Formula & Symmetry & Functional & Result & expt. \\
\hline
olivine LiMnPO$_4$ & - & r²SCAN+D4 & unit cell dimension a 10.367 angstrom; unit-cell edge length b 6.077 angstrom; c-axis length 4.702 angstrom & a = 10.456 Å (olivine, powder XRD, on the paper's own axes) \\
Cr2(SO4)3 & R-3 & optB88-vdW & volume per atom 12.4 Å3/atom & volume 12.30 Å³/atom (diffraction) \\